GGA-PBE predicts that Au (gold) has a density of electronic states g(E) within roughly 0.4 eV on either side of the Fermi level of 0.312 states/eV per atom, a direction-averaged ω<sub>p</sub> of 8.765 eV and a direction-averaged ρλ of 8.633 10⁻¹⁶ Ω m². Measurements on it find a plasma energy of 8.83 eV (optical constants). r2SCAN+rVV10 gives a neutral Mo-on-Se antisite in MoOSe in P213 (24-atom cell) (remark: doubtful: the average over energy may be far from the value at the Fermi level itself, and can even change the other way) a density of electronic states g(E) within roughly 0.4 eV on either side of the Fermi level of 0.734 states/eV per atom. GGA-PBEsol predicts that ScTiN<sub>2</sub> in P4/mmm, tetragonal has a density of electronic states g(E) within roughly 0.4 eV on either side of the Fermi level of 0.288 states/eV per atom. GGA-PBE gives Nb substituting for Hf in HfN in F-43m (1 in 16) a density of electronic states g(E) within roughly 0.4 eV on either side of the Fermi level of 0.351 states/eV per atom. rVV10 gives Pt<sub>8</sub>In<sub>2</sub>As in P4/mmm, tetragonal a density of electronic states g(E) within roughly 0.4 eV on either side of the Fermi level of 0.473 states/eV per atom. r2SCAN meta-GGA gives CoNi<sub>3</sub>Si<sub>4</sub> in Pm, monoclinic ((100) biaxial strain ε<sub>∥</sub> = +2%, ordered-cell indexing) a density of electronic states g(E) within roughly 0.4 eV on either side of the Fermi level of 0.280 states/eV per atom. r2SCAN meta-GGA predicts that skutterudite LaOs<sub>4</sub>As<sub>12</sub> has a density of electronic states g(E) within roughly 0.4 eV on either side of the Fermi level of 0.294 states/eV per atom. GGA-PBE predicts that Be<sub>3</sub>Ga in P-6m2, hexagonal has a density of electronic states g(E) within roughly 0.4 eV on either side of the Fermi level of 0.211 states/eV per atom. GGA-PBE predicts that a substitutional B impurity at the C site (B<sub>C</sub>) (site 5 of 5) in TaSi<sub>4</sub>C<sub>5</sub> in R3m, rhombohedral (20% B doping) has a density of electronic states g(E) within roughly 0.4 eV on either side of the Fermi level of 0.277 states/eV per atom. r2SCAN meta-GGA gives NiFePdCo in P31m a density of electronic states g(E) within roughly 0.4 eV on either side of the Fermi level of 0.841 states/eV per atom, an electron spin polarization in an energy window around E<sub>F</sub> of -68.21 % and a highest spin moment of any atom of 3.218 Bohr magnetons. GGA-PBEsol predicts that Ni (nickel) in R-3m, rhombohedral (biaxially strained by +1.6% in the (111) plane) has a density of electronic states g(E) within roughly 0.4 eV on either side of the Fermi level of 1.589 states/eV per atom, an electron spin polarization in an energy window around E<sub>F</sub> of -70.22 % and a highest spin moment of any atom of 0.660 Bohr magnetons. Experiment gives unstrained Ni (Fm-3m) an ordered moment of 0.62 μB (for Ni, neutron scattering). GGA-PBE predicts that PdCrO2 in R-3m (remark: not the ground state) has a density of electronic states g(E) within roughly 0.4 eV on either side of the Fermi level of 0.441 states/eV per atom, an electron spin polarization in an energy window around E<sub>F</sub> of 31.93 % and a highest spin moment of any atom of 2.755 Bohr magnetons. As measured, it has an ordered moment of 2.2 μB (for Cr, at 2 K, by neutron diffraction, on a single crystal). GGA-PBEsol gives a substitutional Au impurity at the Ag site (Au<sub>Ag</sub>) in AgAl<sub>3</sub> in C2/m, monoclinic (substituted fraction x = 1/9) (remark: doubtful) a density of electronic states g(E) within roughly 0.4 eV on either side of the Fermi level of 0.313 states/eV per atom. SCAN predicts that a substitutional Ag impurity at the Au site (Ag<sub>Au</sub>) (next to 2 Au, 3 In and 4 Sn) in Au<sub>4</sub>In<sub>3</sub>Sn in Pmm2, orthorhombic (25% Ag doping) has a density of electronic states g(E) within roughly 0.4 eV on either side of the Fermi level of 0.303 states/eV per atom. GGA-PBE gives CoAl<sub>3</sub> in Pm-3m, cubic a density of electronic states g(E) within roughly 0.4 eV on either side of the Fermi level of 0.401 states/eV per atom. DFT-LDA gives a substitutional Fe impurity at the Ni site (Fe<sub>Ni</sub>) (next to 8 Zn) in Ni<sub>5</sub>Zn<sub>2</sub>Al<sub>3</sub> in P4/mmm, tetragonal (20% Fe doping) a density of electronic states g(E) within roughly 0.4 eV on either side of the Fermi level of 0.580 states/eV per atom, an electron spin polarization in an energy window around E<sub>F</sub> of -19.78 %, a total spin magnetic moment of the cell of 2.2 Bohr magnetons and a highest spin moment of any atom of 2.382 Bohr magnetons.